Calculated properties

compound  symmetry  system  experiment  method  result
RbCdP  P4/nmm, tetragonal  -  -  HSE  calculated min. direct gap 1.145 eV
PbN3Cl  P21/m, monoclinic  -  -  PBE0  calculated min. direct gap 4.523 eV
YTlTe2  R-3m, rhombohedral  -  -  HISS  calculated min. direct gap 2.277 eV
YZr2NbO8  I-4, tetragonal  -  -  GW (G0W0 from r²SCAN)  calculated min. direct gap 5.455 eV
LuAuSSe  R-3m, rhombohedral  -  -  r²SCANh  calculated min. direct gap 1.950 eV
LiTiRhPb  F-43m, cubic  -  -  TASK  calculated min. direct gap 1.681 eV
CdGaAsS  R3m, rhombohedral  -  -  evGW0@PBEsol  calculated min. direct gap 1.414 eV
In6Si5  R-3c  -  -  r²SCAN+D3(BJ)-ATM  calculated min. direct gap 0.449 eV
wurtzite aluminum antimonide  -  -1.5% equibiaxial strain in (0001)  unstrained AlSb (F-43m): smallest direct gap 2.22 eV (300 K)  DD-PBE0  calculated min. direct gap 1.627 eV
full-Heusler Sr2AuBi  -  -  -  r²SCAN0  calculated min. direct gap 1.449 eV
chalcopyrite zinc silicon nitride  -  -  -  evGW0@PBEsol  calculated min. direct gap 4.879 eV
germanium ditelluride  P41212, tetragonal  -  -  PBEsol0  calculated min. direct gap 2.268 eV
LiZrIrPb  F-43m, cubic  at the lattice parameters of LiZrIrSn  -  HSE  calculated min. direct gap 2.651 eV
Li2CdGeSe2Te2  Fmm2, orthorhombic  -  -  LDA  calculated min. direct gap 0.479 eV
BaInO6I  P312, trigonal  -  -  GAM  calculated min. direct gap 2.238 eV
SrCa5Te6  C2/m  -  -  B1WC  calculated min. direct gap 3.097 eV
At2Cl  C2, monoclinic  at the lattice parameters of At2Br  -  HISS  calculated min. direct gap 1.521 eV
Ca2PbBr6  C2/m, monoclinic  +2.4% equibiaxial strain in (001)  -  GW (G0W0 from PBE)  calculated min. direct gap 4.986 eV
Be2Zn2S3Se  Pm  -  -  HISS+SOC  calculated min. direct gap 4.229 eV
NaLi3B2F10  C2/m, monoclinic  -  -  HISS  calculated min. direct gap 10.92 eV
Sr2CdSe3  Immm, orthorhombic  -  -  evGW0@r²SCAN  calculated min. direct gap 2.718 eV
SnSiO4  Cmmm  +1.5% shear strain between [001] and [010]  -  GGA-PBEsol  calculated min. direct gap 2.069 eV
MgZn3Se2Te2  P3m1, trigonal  at the lattice parameters of CdZn3Se2Te2  -  HSE  calculated min. direct gap 1.397 eV
LaAuOS  Cmme, orthorhombic  -  -  HSE  calculated min. direct gap 1.707 eV; hole conductivity effective mass (directional harmonic mean) 0.329 mₑ
Sc2GeSe4  Fd-3m, cubic  -  -  r²SCAN  calculated min. direct gap 1.003 eV
Na4BrCl3  Amm2, orthorhombic  -  -  HSE  calculated min. direct gap 5.576 eV
Cs2LiAuF6  I4/mmm  -  -  DD-r²SCANH  calculated min. direct gap 6.326 eV
CdZn2Te3  P3m1  -  -  RS-DDH  calculated min. direct gap 1.679 eV
Cd5Se3Te2  Imm2, orthorhombic  +1.6% equibiaxial strain in (010)  CdSe0.6Te0.4 (hexagonal, P63mc): band gap 1.55 eV (film, optical absorption)  HSE  calculated min. direct gap 1.282 eV; ΔE vs. the undeformed cell 3.690 meV per atom; avg. in-plane stress (+ = tension) 1.174 GPa
two-layer pseudowollastonite (calcium metasilicate)  -  under uniaxial strain of +2.4% in the [001] direction  -  M06-SX  calculated min. direct gap 6.777 eV
LuScSe2BrCl  Pmm2, orthorhombic  -  -  HSE06+D3  calculated min. direct gap 2.730 eV
Hg2Zn4TeSSe4  C2  +1.2% shear strain between [100] and [010]  -  GGA-PBEsol  calculated min. direct gap 0.308 eV